CdZn2In2O6 (R3m), Ga substituting for Zn (site 1 of 2), 16.7% Ga; DFT-PBEsol; a-axis lattice constant: 3.456 Å; lattice constant c: 43.07 Å; doped-site bond distance d_avg, averaged over the 4 nearest neighbours: 1.876 Å; relative change in mean atomic volume: -0.002 %
orthorhombic W₂MoSi₆ (No. 21), (001) surface plane, 19.8 Å slab; DFT (LDA); workfunction: 4.52 eV
monoclinic Ga₂AlInAsSb₃ (No. 8); r²SCAN+rVV10 (remark: doubtful: it includes the strain energy of another functional's geometry); formation energy per atom: -0.24 eV/atom
orthorhombic NiSi (No. 59); BLYP; atomic volume: 12.5 Å³/atom; vs lab value: NiSi (Pnma): volume = 12.09 Å³/atom (diffraction)
cubic Na₃CuI₄ (No. 215); DFT-PBE; atomic volume: 40.6 Å³/atom
PbZnTe2 (P63mc), sheet, 2 layers; PBE+D3(BJ) (remark: doubtful); electron affinity χ: 4.07 eV
HfSiC2 (P63mc), neutral H interstitial, under +0.8% of biaxial strain in the (0001) plane (on the ordered crystal's own axes), 32-atom cell, from the pure elements; DFT-PBE (remark: doubtful: it includes the strain energy of another functional's geometry); E_f: 1.03 eV
hexagonal MgAl₃B₈ (No. 191), Va(Al)[0] (site 2 of 2), 48 atoms per supercell; DFT-PBE; mean radial shift ⟨Δr⟩ of the defect's first neighbours (negative if inward): -0.014 Å; largest host-atom relaxation distance: 0.113 Å
trigonal Al₂NP (No. 156), (112̄0) surface plane, 7.0 Å slab; PET-OMAD-S (machine-learned potential); surface formation energy: 0.50 J m⁻²
monoclinic TiIrSi₂ (No. 11), (001) surface plane, 6.0 Å slab; DFT-PBEsol; calculated electronic band gap: 0.00 eV
Sb4SeTe5 (C2/m), sheet, 1 layer; LAK; electron affinity χ: 4.01 eV
orthorhombic CuPdSn₈ (No. 21); PET-OMat-S (machine-learned potential); formation energy per atom: -0.12 eV/atom
Nb8C3N3 (C222); PW91 (remark: doubtful: it includes the strain energy of another functional's geometry); enthalpy of mixing ΔH_mix from the I4/mmm end members Nb₄N₃ and Nb₄C₃: 8.469 meV atom⁻¹
orthorhombic ZrTiSi₄ (No. 38), As(Si) (site 4 of 4), substitution level 1/20; DFT-PBEsol; substitution energy E_sub: 0.38 eV
cubic BAs (No. 216), Liᵢ[0], 54-atom supercell, B-rich conditions; SevenNet-0+D3(BJ) (machine-learned potential); E_f: -0.15 eV
In4NPAs2 (P1); DFT-PBEsol; calculated electronic band gap: 0.00 eV
lautite (CuAsS), (001) surface plane, 8.2 Å slab; DFT (r2SCAN); workfunction: 5.04 eV
monoclinic Al₄P₃As (No. 8), (010) surface plane, 7.9 Å slab; PET-MAD-S 1.6 (machine-learned potential); surface formation energy: 0.94 J m⁻²
antifluorite Be₂B, Va(Be)[0], 48 atoms per supercell; DFT-PBE; density of states within about 0.4 eV of the Fermi energy: 0.255 states/eV per atom
monoclinic InGa₂AlP₄ (No. 6); GFN1-xTB (tight binding); highest phonon frequency at q = 0 for the cell used in the calculation: 375.9 1/cm
trigonal CdHgTe₂ (No. 156), (112̄0) surface plane, 9.2 Å slab; DFT-PBEsol; surface formation energy: 0.19 J m⁻²
orthorhombic LiBiI₄ (No. 74); DFT (r2SCAN); conduction-band effective mass: 0.39 m_e
beta-GaSe (No. 194); r²SCAN+D3(BJ); a-axis lattice constant: 3.754 Å; lattice constant c: 16.06 Å; density ρ: 5.038 g/cm³; mean nearest-neighbour distance: 2.444 Å; average interlayer spacing: 8.030 Å; vs lab value: a = 3.759 Å (β (GaS type), β assignment uncertain), density = 5.03 g/cm³ (hexagonal)
Hf2S3Se (Cm); rVV10 (remark: without LO-TO splitting); highest phonon wavenumber at q = 0 (without LO–TO splitting): 311 1/cm